DFT results

| compound | symmetry | method | result | measured |
|---|---|---|---|---|
| MoCrPt6 | P4/mmm, no. 123 | r²SCAN | reflectance dip wavelength 600 nm; reflectance R(λ_dip) 60 % | - |
| Mg2Ta2O7 | P-1, no. 2 | r²SCAN | compression modulus 120 GPa | - |
| kuksite (Pb3Zn3(TeO6)(PO4)2) | - | HSE | theoretical E_g^dir 4.90 eV; theoretical E_g (with SOC) 4.45 eV; theoretical direct band gap with SOC 4.66 eV | band gap = 4.9 eV (trigonal) |
| HfRu4Sn3 | I4/mmm, no. 139 | r²SCAN | mean ε2 over 800–2500 nm (interband only, no Drude term) 20 | - |
| Ba3Br2F4 | I4/mmm, no. 139 | r2SCAN shifted to the HSE06 gap | lowest photon energy with direct absorption coefficient α_dir ≥ 1 μm⁻¹ 6.49 eV; theoretical blueshift of the absorption onset from the bandgap 0.25 eV; lowest photon energy with direct absorption coefficient α_dir ≥ 10 μm⁻¹ 7.09 eV; optical absorption coefficient for vertical transitions at a wavelength of 589 nm 0.00 per μm; photovoltaic efficiency limit of a 0.5 μm film from direct optical transitions 0.0 % | - |
| Ba3Ge4Si2 | C2/m, no. 12 | r²SCAN | reflectivity (450 nm) 43 %; reflectivity (550 nm) 41 %; reflectivity (633 nm) 39 %; reflectivity (650 nm) 38 % | - |
| Cs2Np2S5 | Cmce | r2SCAN+rVV10 | net spin moment 0.7 Bohr magnetons per atom | - |
| Sr2AmVO6 | Fm-3m, no. 225 | r²SCAN | plasma frequency ω_p 1.19 eV; rms electron group velocity at E_F 1.96 ×10⁵ m/s; product of resistivity and mean free path 70.3 ×10⁻¹⁶ Ω m²; current spin polarisation P 100 % | - |
| MnOAt2 | C2/m | r2SCAN+U+rVV10 | absolute value of eQV_zz/h at the oxygen nucleus 4.43 MHz; highest O NQR frequency 1.30 MHz | - |
| Zr4NbRh3 | P4/mmm, no. 123 | r²SCAN | N(E_F) 0.75 per eV per atom | - |
| MgMnGaO4 | P4122 | r2SCAN+U | elastic shear modulus 88.1 GPa; E 227 GPa; Poisson's ratio 0.29; D_calc 4.88 g/cm³; bulk modulus under hydrostatic loading 177 GPa; A^U 0.44 | - |
| La2BiSb4 | P-4m2, no. 115 | r2SCAN+rVV10 | heat of formation -0.8 eV atom⁻¹ | - |
| PdAg2Bi | F-43m, no. 216 | r²SCAN | reflectance dip wavelength 440 nm; reflectance R(λ_dip) 54 % | - |
| NaCd2OsO6 | P2_1/c, no. 14 | r²SCAN | theoretical E_g^dir 0.32 eV; theoretical E_g (with SOC) 0.12 eV | - |
| LaAu6Al3 | P1 | r²SCAN | unscreened Drude ħω_p 3.91 eV; minimum unscreened plasma energy over polarizations 3.25 eV; lowest plasmon energy 11.22 eV; localised surface plasmon Q factor (−ε_1/ε_2) for 633 nm light 0.39; total solar absorptance of an opaque surface 37 %; daylight transmission at 10 nm thickness 24 % | - |
| B20 RuGe | P213 | r2SCAN+SOC | r2SCAN band gap with spin-orbit coupling 0.11 eV | band gap = 0.15 eV (B20 cubic, ceramic, electrical resistivity) |